Crystal; Space group; System; Theory; Remark; Result; measured
triclinic Hf4TaSSe9; P1; -; r2SCAN+D3(BJ); -; mean density of states in a window of roughly ±0.4 eV centred on EF 0.251 states/eV per atom; -
V2Ru3Ir3; Pm; neutral V-on-Ru antisite (site 1 of 3), 32-atom cell, from the pure elements; SCAN+rVV10; doubtful: it includes the strain energy of another functional's geometry; formation enthalpy -0.74 eV; -
monoclinic Cu2HgGeS2Se2; C2; Bi(Se), 1 in 8; DFT-PBEsol; -; substitution energy E_sub 1.40 eV; -
triclinic TiGeSe6; P-1; vanadium incorporated on the Ti sublattice, 1 in 4; r2SCAN+D3(BJ)-ATM; -; "theoretical max. energy gap near EF 0.619 eV; theoretical energy separation between the highest filled and lowest empty states 0.619 eV"; -
monoclinic KMgCuS2; P2/c; neutral V(Mg), 40-atom cell, from the pure elements; DFT (LDA); doubtful: it includes the strain energy of another functional's geometry; formation enthalpy 4.78 eV; -
orthorhombic KNaPdSe2; Cmc2_1; (110) facet, 10.7 Å film; PET-OMAD-S (machine-learned potential); -; specific surface energy 0.80 J/m²; -
rhombohedral BaS; R-3m; under +0.8% of biaxial strain in the (111) plane; GW (G₀W₀@r2SCAN); -; "theoretical max. energy gap near EF 3.355 eV; theoretical energy separation between the highest filled and lowest empty states 3.355 eV"; unstrained BaS (phase not stated): band gap 3.81 eV (2 K, indirect, X-Γ)
HfPo; P63/mmc; -; PET-MAD-S 1.6 (machine-learned potential); -; volume per atom 25.3 Å³/atom; volume 23.95 Å³/atom (diffraction)
SnPt2STe5; Cm; -; r2SCAN+D3(BJ); -; mean density of states in a window of roughly ±0.4 eV centred on EF 0.264 states/eV per atom; -
tetragonal SrAg4; I4/mmm; (100) facet, 4.3 Å film; r2SCAN+SOC; -; specific surface energy 0.74 J/m²; -
Cu2HgSnSe3S; Cm; -; optB88-vdW; -; alloy formation enthalpy from the I-42m parent compounds Cu2HgSnSe4 and Cu2HgSnS4 0.282 meV atom⁻¹; -
tetragonal FeRhPd; P4/nmm; (110) facet, 5.7 Å film; DFT (r2SCAN); -; WF 4.74 eV; -
triclinic Cs2Se2O5; P1; -; DFT (r2SCAN); -; "theoretical max. energy gap near EF 4.146 eV; theoretical energy separation between the highest filled and lowest empty states 4.146 eV"; -
trigonal NiBiTe; P3m1; -; BLYP; -; mean density of states in a window of roughly ±0.4 eV centred on EF 0.466 states/eV per atom; -
chalcopyrite CdSnAs2; I-42d; -; hybrid DFT (HSE06); -; theoretical electronic band gap 0.31 eV; band gap 0.27 eV (300 K, reflectance spectra)
tetragonal Ti4RhPd; P4/mmm; -; hybrid DFT (HSE06); -; mean density of states in a window of roughly ±0.4 eV centred on EF 0.471 states/eV per atom; -
orthorhombic Ir2Si; Pnma; As(Si), 1 in 8; PET-OMAD-S (machine-learned potential); -; substitution energy E_sub 1.90 eV; -
Pb2FeBiO6; C2/m; (010) surface, 8.5 Å film; hybrid DFT (HSE06); not the ground state; E_vac − E_VBM 6.41 eV; -
Sc2IrCoGa4; Amm2; (010) surface, 10.2 Å film; hybrid DFT (HSE06); -; theoretical electronic band gap 0.00 eV; -
monoclinic Ta2Co3Cu3; Cm; (010) facet, 7.2 Å film; DFT (LDA); -; net magnetization 0.07 Bohr magnetons per atom; -
hexagonal CsSmS2; P6_3/mmc; -; DFT-PBEsol; -; "lattice parameter a 4.152 Å; lattice constant c 15.72 Å"; a = 4.156 Å
cubic Y4Si3; I-43d; neutral V(Y), 28-atom cell; hybrid DFT (HSE06); -; mean density of states in a window of roughly ±0.4 eV centred on EF 0.374 states/eV per atom; -
orthorhombic ordered AuBr0.5I0.5; Cmme; neutral I(Br), 32-atom cell, from the pure elements; r2SCAN+D3(BJ)+SOC; doubtful: it includes the strain energy of another functional's geometry; formation enthalpy 0.07 eV; -
trigonal TaSn2PtSe8; P3m1; -; r2SCAN+rVV10; -; mean density of states in a window of roughly ±0.4 eV centred on EF 0.199 states/eV per atom; -